According to HSE06, ordered AgCl0.5I0.5 (P3m1) (uniaxial [11-20] strain of +0.5%) has a computed energy band gap of 1.65 eV.
According to HSE06, VSe (P63/mmc) (biaxially strained by -2.4% in the (10-10) plane) (remark: not the ground state; doubtful) has a computed energy band gap of 0.76 eV.
At the HSE06 level, CuCoSe2 (P-4m2) (remark: not the ground state; doubtful: it includes the strain energy of another functional's geometry) shows an E_form of -0.27 eV/atom.
When unstrained Fe2O3 (R-3c) is measured, the volume is 10.06 Å³/atom (diffraction). At the SevenNet-0 (machine-learned potential) level, Rh2O3(II)-type Fe2O3 (biaxially strained by -2.25% in the (100) plane) shows a volume per atom of 10.0 Å³/atom.
At the vdW-DF-cx level, ZrNiBi (Cmcm) shows a density of states within about 0.2 eV of the Fermi energy of 0.598 states/eV per atom.
According to B3PW91, GaAlSTeSe (P1) (biaxially strained by -0.5% in the (100) plane) has a computed smallest direct gap of 3.197 eV and a median photon energy hν for optical transitions of 6.429 eV.
At the PBEsol level, RuAgF6 (P-31c) shows a frequency of the lowest Γ-point optical mode (negative values denote imaginary frequencies) of 48.27 cm-1.
According to LDA, LiRuNiGa (F-43m) has a density of states within about 0.2 eV of the Fermi energy of 0.820 states/eV per atom, an average Fermi velocity of 3.769 10⁵ m/s, a Hill-averaged shear modulus GH of 68.95 GPa, an isotropic Young's modulus in the Voigt–Reuss–Hill (VRH) scheme of 182.8 GPa, a c11 of 230.9 GPa and a c12 of 146.6 GPa.